crystal  space group  system  observed  functional  remark  result
tetragonal Be<sub>2</sub>SnGeP<sub>4</sub>  I-4, #82  -  -  DFT (PBEsol)  -  Hill-averaged shear modulus G<sub>H</sub> 57.19 GPa; aggregate Young's modulus Y (VRH) 139.6 GPa; elastic tensor component C<sub>11</sub> 138.8 GPa; elastic tensor component C<sub>12</sub> 56.11 GPa; elastic tensor component C<sub>13</sub> 54.78 GPa
trigonal Mn<sub>3</sub>VSe<sub>8</sub>  P-3m1, #164  -  -  r2SCAN+rVV10  -  density ρ 5.628 g/cc; avg. NN distance r<sub>NN</sub> 2.485 Å; lattice parameter a 7.088 Å; unit cell dimension c 5.748 Å; Mn–neighbour distance averaged over the 6 closest atoms 2.485 Å; V–neighbour distance averaged over the 6 closest atoms 2.499 Å
BaCdO2  P3121  -  -  DFT (PBEsol)  -  elastic tensor component C<sub>44</sub> 17.04 GPa; highest Γ-point phonon frequency of the simulation cell 538.3 cm-1; Poisson's ratio ν<sub>H</sub> in the Hill approximation 0.393; speed of sound (longitudinal, polycrystalline) 4.030 km s⁻¹; aggregate shear-wave velocity V<sub>S</sub> 1.692 km s⁻¹; Θ<sub>D</sub> (elastic) 212.8 K
chalcopyrite CdSnSb<sub>2</sub>  -  +1.2% (100) biaxial strain  -  DFT (r2SCAN)  -  elastic strain energy 1.693 meV/atom; mean in-plane stress σ<sub>∥</sub> (positive = tensile) 0.633 GPa
tetragonal ordered W<sub>0.5</sub>Mo<sub>0.5</sub>Rh  I4/mmm, #139  -  -  DFT (r2SCAN)  -  room-temperature resistivity 7.0 micro-ohm cm
BaSr2Mg  P4/mmm  -  -  DFT (PBEsol)  -  density ρ 3.064 g/cc; avg. NN distance r<sub>NN</sub> 3.727 Å; lattice parameter a 4.158 Å; unit cell dimension c 10.56 Å; average nearest-neighbor distance at the 8-coordinate Mg site 3.583 Å
cuprite Cu<sub>2</sub>O  -  +1.5% [110]/[001] shear strain  -  SOGGA  -  elastic strain energy 0.033 meV/atom; shearing stress 0.035 GPa
HfTiSi  Fmmm  -  -  PBEsol+SOC  -  N(E) within ~0.2 eV of E<sub>F</sub> 0.515 states/eV per atom
tetragonal Ti<sub>3</sub>WAl<sub>2</sub>  P4/mmm, #123  -  -  DFT (LDA)  -  N(E) within ~0.2 eV of E<sub>F</sub> 0.683 states/eV per atom
tetragonal YAu<sub>2</sub>Ge<sub>2</sub>  I4/mmm, #139  P = 9 GPa  -  r2SCAN+SOC  -  N(E) within ~0.2 eV of E<sub>F</sub> 0.217 states/eV per atom
rhombohedral K<sub>2</sub>AuH  R-3m, #166  -  -  DFT (PBEsol)  -  m<sub>e</sub>* 0.41 m_e
rhombohedral CoPt<sub>2</sub>Al<sub>4</sub>  R-3m, #166  +2.4% (0001) biaxial strain  -  hybrid DFT (HSE06)  -  calculated E<sub>g</sub> 0.00 eV
rhombohedral InGa<sub>3</sub>AsSb<sub>3</sub>  R3m, #160  -  -  DFT (PBEsol)  -  formation energy per atom -0.11 eV per atom
rhombohedral Mn  R-3m, #166  -2% (0001) biaxial strain  unstrained Mn (I-43m): volume = 12.20 Å³/atom (diffraction)  PET-OMAD-S (machine-learned potential)  -  volume 10.1 Å^3/atom
Cd3Te2Cl2  I213  on the lattice of Hg3Te2Cl2  -  hybrid DFT (HSE06)  -  calculated E<sub>g</sub>^dir 2.404 eV
K2LiP  R3m  -  -  hybrid DFT (HSE06)  doubtful: it relaxed to a cell whose proportions differ from the given one's by over 8%  calculated E<sub>g</sub> 0.64 eV
InGaAl2N4  R3m, no. 160  (0001) biaxial strain, ε = -1.2%  -  PBE0  -  calculated E<sub>g</sub> 2.85 eV
orthorhombic Ti<sub>3</sub>Ru<sub>4</sub>Pt  Pmmm, #47  -  -  MACE-MPA-0 (machine-learned potential)  doubtful: the cell is unstable against strain in DFT  Hill-averaged shear modulus G<sub>H</sub> 83.54 GPa; aggregate Young's modulus Y (VRH) 224.8 GPa; Poisson's ratio ν<sub>H</sub> in the Hill approximation 0.345; speed of sound (longitudinal, polycrystalline) 5.793 km s⁻¹; aggregate shear-wave velocity V<sub>S</sub> 2.816 km s⁻¹; Θ<sub>D</sub> (elastic) 385.1 K
rhombohedral SrPd<sub>3</sub>PtAg  R3m, #160  -  -  PET-OMAD-S (machine-learned potential)  -  bulk elastic modulus 125 GPa
tetragonal Sc<sub>2</sub>Rh<sub>4</sub>ZnGa  P4/mmm, #123  -  -  MACE-MPA-0 (machine-learned potential)  -  lowest zone-centre optic mode frequency (negative when imaginary) 113.3 cm-1
tetragonal GaP  I4/m, #87  P = 1 GPa  -  DFT (PBEsol)  -  N(E) within ~0.2 eV of E<sub>F</sub> 0.341 states/eV per atom
tetragonal Y<sub>2</sub>RuZn  P4/mmm, #123  -  -  hybrid DFT (HSE06)  doubtful  avg. Fermi velocity v<sub>F</sub> 5.316 10⁵ m/s
AlAu2Ce  Fm-3m, No. 225  -  -  DFT (r2SCAN)  doubtful  formation energy per atom -0.63 eV per atom
orthorhombic K<sub>2</sub>ZnSe<sub>2</sub>  Ibam, #72  -  -  vdW-DF2  without LO-TO splitting  top zone-centre optical mode 180 cm-1
rhombohedral CsSbCl<sub>6</sub>  R-3, #148  +2.4% (0001) biaxial strain, out-of-plane dimension fixed  -  r2SCAN+D3(BJ)-ATM  -  calculated E<sub>g</sub>^dir 2.526 eV
tetragonal Ba<sub>2</sub>Sr<sub>2</sub>Zn<sub>4</sub>Si<sub>3</sub>Ge  I4mm, #107  -  -  r2SCAN+SOC  -  volume 24.7 Å^3/atom
tetragonal AgHg<sub>2</sub>GaTe<sub>4</sub>  I-42m, #121  -  -  SG4  -  Hill-averaged shear modulus G<sub>H</sub> 15.27 GPa; aggregate Young's modulus Y (VRH) 41.15 GPa; elastic tensor component C<sub>11</sub> 57.71 GPa; elastic tensor component C<sub>12</sub> 38.65 GPa; elastic tensor component C<sub>13</sub> 38.86 GPa; elastic tensor component C<sub>33</sub> 55.87 GPa
hexagonal ScTiN  P-6m2, #187  -  -  PET-OMat-S (machine-learned potential)  -  formation energy per atom -1.17 eV per atom
cubic TaPtGa  F-43m, #216  uniaxially strained by +2% along [110], zero transverse strain  -  hybrid DFT (HSE06)  -  calculated E<sub>g</sub>^dir 1.548 eV
orthorhombic ordered Sn<sub>0.25</sub>Si<sub>0.75</sub>  Imm2, #44  uniaxially strained by +1.6% along [001], zero transverse strain  -  DFT (PBEsol)  -  elastic strain energy 2.560 meV/atom; axial stress under uniaxial loading (tensile positive) 2.197 GPa
Ga3AlP2As2  R3m  -  -  hybrid DFT (HSE06)  -  formation energy per atom -0.53 eV per atom
rhombohedral RbInC<sub>2</sub>O<sub>6</sub>  R-3, #148  -  -  optB86b-vdW  -  volume 14.1 Å^3/atom